Ba₂BePuS₅ in Cmc2₁, No. 36 by hybrid DFT (HSE06) -> calculated band gap 1.64 eV
Rb₂ThBr₄F₂ in C2/m, No. 12 by hybrid DFT (HSE06) -> calculated band gap 5.10 eV
LiAm3TaO6 in R-3c by hybrid DFT (HSE06) -> calculated band gap 1.37 eV
Ba₃Sr₃As₄P₂ in P-62m, No. 189 by hybrid DFT (HSE06) -> calculated band gap 0.71 eV
Nb₂Cu in P4/nmm, No. 129 by DFT (r2SCAN) -> calculated band gap 0.00 eV
NaAlBr₄ in Pnma, No. 62 by hybrid DFT (HSE06) -> calculated band gap 5.51 eV
Rb₂MgSnF₆ in Fm-3m, No. 225 by hybrid DFT (HSE06) -> calculated band gap 5.44 eV
NaCuSc2Cl8 in P-1 by hybrid DFT (HSE06) -> calculated band gap 2.55 eV
CoS₂ in Pnma, No. 62 by hybrid DFT (HSE06) -> calculated band gap 0.84 eV [experiment: CoS2 (Pa-3): band gap 0 eV (a metal, no gap)]
Bi₂O₂S in P-3m1, No. 164 by hybrid DFT (HSE06) -> calculated band gap 2.37 eV
C₁₁H₂₀N₂O₄ in P-1, No. 2 by hybrid DFT (HSE06) -> calculated band gap 5.95 eV
CsNpBr6 in C2/c by hybrid DFT (HSE06) -> calculated band gap 1.77 eV
TaCu₄Au in F-43m, No. 216 by DFT (r2SCAN) -> calculated band gap 0.10 eV
PbMn₅Br₁₂ in C2/m, No. 12 by hybrid DFT (HSE06) -> calculated band gap 4.05 eV
Y₂MgGeO₆ in R-3, No. 148 by DFT (r2SCAN) -> calculated band gap 5.78 eV
Cs₂Sn₂Te₂Se in C2/m, No. 12 by hybrid DFT (HSE06) -> calculated band gap 0.54 eV
Ni₇Pt₄ in P-1, No. 2 by hybrid DFT (HSE06) -> calculated band gap 0.00 eV
Al₂SiSe in I-42d, No. 122 by GW (G0W0@r2SCAN) -> calculated band gap 2.05 eV
Y6Al7 in R-3m by DFT (r2SCAN) -> calculated band gap 0.00 eV
Sc₂W₃Si₄ in P2₁/c, No. 14 by DFT (r2SCAN) -> calculated band gap 0.00 eV
Pd₅SnSi in P4/mmm, No. 123 by hybrid DFT (HSE06) -> calculated band gap 0.00 eV
Cs₃La₂PaSe₆ in C2/m, No. 12 by hybrid DFT (HSE06) -> calculated band gap 0.00 eV
TiGe2F8 in C2/m by r2SCAN+U+rVV10 -> calculated band gap 2.92 eV
post-perovskite Fe2O3 in Cmcm by r2SCAN+U -> calculated band gap 1.56 eV [experiment: Fe2O3 (α, corundum type, R-3c): band gap 2.1 eV]